## ordered In₀.₅Ga₁.₅NAs [R3m]
HSE06 results
calculated bandgap energy: 0.00 eV

## ZrNbSnS₆ [P3m1]
optPBE-vdW results
electronic DOS in a window of about ±0.2 eV centered on the Fermi energy: 0.309 states/eV per atom

## Ti₆CoAg [I4/mmm]
r2SCAN results
remark: doubtful: it includes the strain energy of another functional's geometry
enthalpy of formation: 0.01 eV per atom

## Sr₂Rh₂Co [Immm]
LDA results
electronic DOS in a window of about ±0.2 eV centered on the Fermi energy: 1.079 states/eV per atom
degree of spin polarisation around EF: -48.70 %
largest single-site spin moment (m_max): 1.419 μB

## CO₂-I, +3% uniaxial strain along [110]
HSE06+D3 results
remark: doubtful
hole effective mass (harmonic mean over directions): 4.947 m0

## Mg₂Sb₂O₇ [P1̄]
PBEsol results
enthalpy of formation: -1.98 eV per atom

## ordered InP₀.₂₅Sb₀.₇₅ [R3m]
r2SCAN results
cell volume per atom: 32.8 Å³/atom

## ordered Cs₁.₅Rb₀.₅Se [I4̄2d]
HISS+SOC results
calculated bandgap energy: 2.84 eV

## Na2AuCuSe2 [C2/m]
SG4 results
remark: without LO-TO splitting
highest-frequency Γ mode without LO–TO splitting: 326 cm⁻¹

## AsNO [Cc], on the lattice of PNO
HSE06 results
calculated bandgap energy: 4.40 eV

## α-B₂O₃ [P3₁21], started as P31
r2SCAN results
energy relative to the P3121 phase: -0.01 meV/atom

## kotulskite (PdTe) [P63/mmc]
r2SCAN results
calculated bandgap energy: 0.00 eV
lab value: band gap = 0 eV (a metal, no gap)

## Li7Al [P-1], on the lattice of Ag7Al
r2SCAN results
calculated bandgap energy: 0.00 eV

## BaAu₂VSe₄ [I222], spins ferromagnetic
HSE06 results
largest single-site spin moment (m_max): 1.171 μB

## TiSnVS₆ [P3̄1c]
MS-PBEl results
net magnetic moment μ: 0.11 μB/atom

## Sc₃Ga₂Al₃As₈ [Cmm2]
PET-OMAD-S (machine-learned potential) results
bulk modulus B0: 63 GPa